Simulation summary

[PET-MAD-S 1.6 (machine-learned potential)] PbCdSSe (P3m1): lowest Γ-point phonon frequency excluding acoustic modes (imaginary reported as negative) = 12.38 cm-1
[GGA-PBE] SiGe (Pmma): lowest Γ-point phonon frequency excluding acoustic modes (imaginary reported as negative) = 98.54 cm-1
[r²SCAN+D3(BJ)] ordered MoS₀.₅Se₁.₅ (Pmn2₁), -1.6% biaxial strain in the (001) plane: maximum first-shell bond length around sulfur = 2.395 Å, εzz (z normal to the (001) plane) = 0.750 %
[r²SCAN] BaSrZr₂O₆ (R3m): E_form = -3.57 eV per atom
[MS2] InAsO₄ (P3₁21): computed band gap = 2.80 eV
[GGA-PBEsol] NaKHgTe₂ (P4̄m2) (remark: doubtful): Hill shear modulus = 3.09 GPa, Hill Young's modulus EH = 8.88 GPa, C11 = 27.45 GPa, C12 = 23.11 GPa, C13 = 20.42 GPa, C33 = 32.17 GPa
[PW91] InAlO3 (R3c), +2% biaxial strain in the (0001) plane: directional harmonic mean hole mass ⟨1/mh*⟩⁻¹ = 2.059 mₑ
[PBE+D3(BJ)] ordered Hf₀.₅Zr₀.₅O₂ (P3̄m1), +6.75% shear strain between [1-100] and [11-20]: mean distance to the closest neighbouring atom = 2.075 Å, shortest center-to-vertex distance in the Zr coordination polyhedron = 2.079 Å, maximum first-shell bond length around zirconium = 2.151 Å
[GGA-PBEsol] BiRuO₃ (R3c), -0.75% uniaxial strain along [0001]: DOS near EF (about ±0.2 eV) = 0.675 states/eV per atom
[r²SCAN] BaSrHf₂O₆ (Pmm2), +1% biaxial strain in the (100) plane (remark: doubtful): directional harmonic mean hole mass ⟨1/mh*⟩⁻¹ = 1.321 mₑ, E(ε) − E(0) = 3.409 meV atom⁻¹, average in-plane normal stress (+ tensile, − compressive) = 3.742 GPa
[RPBE] Pb₂HfTiO₆ (Pmm2), -1% biaxial strain in the (001) plane: computed lowest direct bandgap = 2.410 eV
[GLLB-SC] ZrWO₅ (Pm), -1% biaxial strain in the (001) plane: directional harmonic mean hole mass ⟨1/mh*⟩⁻¹ = 2.189 mₑ
[GGA-PBEsol] cubic Cs₃Sb, +2.4% uniaxial strain along [110]: computed band gap = 0.73 eV [measured: unstrained Cs3Sb (DO3, Fm-3m): band gap 1.6 eV]
[Stillinger-Weber (force field)] Hg₆SSe₅ (P3m1): Hill shear modulus = 19.61 GPa, Hill Young's modulus EH = 52.48 GPa, C11 = 81.87 GPa, C12 = 42.39 GPa, C13 = 38.20 GPa, C33 = 85.58 GPa
[MACE-MPA-0 (machine-learned potential)] Y2ScAlO6 (P-6m2), -0.5% biaxial strain in the (0001) plane: E(ε) − E(0) = 0.421 meV atom⁻¹, average in-plane normal stress (+ tensile, − compressive) = -1.044 GPa
[GGA-PBE] K₄ZnP₂ (R3̄m): cell volume per atom = 34.1 A^3/atom [measured: volume 34.53 Å³/atom (diffraction)]
[SevenNet-l3i5+D3(BJ) (machine-learned potential)] Zn2SnGeO6 (R3) (remark: without LO-TO splitting): highest-frequency Γ mode without LO–TO splitting = 679 cm-1
[GGA-PBEsol] Heusler MnRh2Sn (Fm-3m): magnetic moment = 1.17 μB/atom [measured: saturation moment per atom 0.775 μB (Heusler, 5 K)]
[PET-OMat-S (machine-learned potential)] MnFe₃B₄ (Pm): Hill shear modulus = 148.8 GPa, Hill Young's modulus EH = 369.5 GPa
[GGA-PBE] PbSnO₂, isolated sheet, +1.6% biaxial strain in its plane: IP = 4.57 eV
[MACE-MPA-0 (machine-learned potential)] TaN (P6₃/mmc): cell volume per atom = 10.9 A^3/atom [measured: volume 9.89 Å³/atom (diffraction)]
[GGA-PBEsol] Ta₂NbN₃ (Imm2): lattice parameter a = 2.929 Å, lattice constant b = 17.21 Å, c lattice constant = 5.074 Å, density = 12.91 g/cm3, mean distance to the closest neighbouring atom = 2.211 Å, shortest center-to-vertex distance in the Nb coordination polyhedron = 2.219 Å
[GGA-PBE] Fe₂CoZn₁₀ (Fmm2): magnetic moment = 0.44 μB/atom
[PET-OMat-S (machine-learned potential)] ordered Ga₀.₇₅Al₀.₂₅P (Pmm2), -1% uniaxial strain along [001]: cell volume per atom = 20.8 A^3/atom
[PBE0] ordered In₀.₅Al₀.₅N (P3m1), +1% uniaxial strain along [0001]: computed lowest direct bandgap = 2.679 eV [measured: In0.5Al0.5N (alloy, wurtzite, P63mc): optical gap 2.56 eV (film, sputtered on sapphire, degenerate n-type 10^20-10^21 cm-3, Burstein-Moss shifted)]
[HSEsol] HfGeO₄ (Cmmm): computed lowest direct bandgap = 3.198 eV
[GGA-PBEsol] hcp Cd (P63/mmc): cell volume per atom = 21.1 A^3/atom [measured: volume 21.59 Å³/atom (diffraction)]
[PET-OMat-S (machine-learned potential)] FeAlNAs (P3m1) (remark: not the ground state; without LO-TO splitting): highest-frequency Γ mode without LO–TO splitting = 649 cm-1
[rigid-ion Morse (force field)] BaSrTi₂O₆ (P4mm), -0.8% uniaxial strain along [110] (remark: doubtful): E(ε) − E(0) = 0.619 meV atom⁻¹, σ_uniaxial (tensile > 0) = -1.998 GPa
[GGA-PBEsol] PtNi₃ (Pm3̄m), on the lattice of MnNi3 (remark: doubtful): magnetic moment = 0.44 μB/atom [measured: unstrained PtNi3 (Cu3Au type (L1_2), ordered, Pm-3m): saturation moment per atom 0.38 μB (annealed, ordered; extrapolated to 0 K)]
[GGA-PBE] Ca₂PbCl₆ (P3̄m1): density = 3.444 g/cm3, mean distance to the closest neighbouring atom = 2.906 Å, lattice parameter a = 4.857 Å, c lattice constant = 11.80 Å, mean first-shell distance at the Cl site = 3.208 Å
[CHGNet 0.3.0 (machine-learned potential)] 2H-CuAlO₂ (P6₃/mmc), -3% uniaxial strain along [0001] (remark: without LO-TO splitting): highest-frequency Γ mode without LO–TO splitting = 751 cm-1 [measured: unstrained CuAlO2 (delafossite 3R, R-3m): highest zone-centre phonon 773 cm⁻¹ (powder, 300 K, Raman spectroscopy)]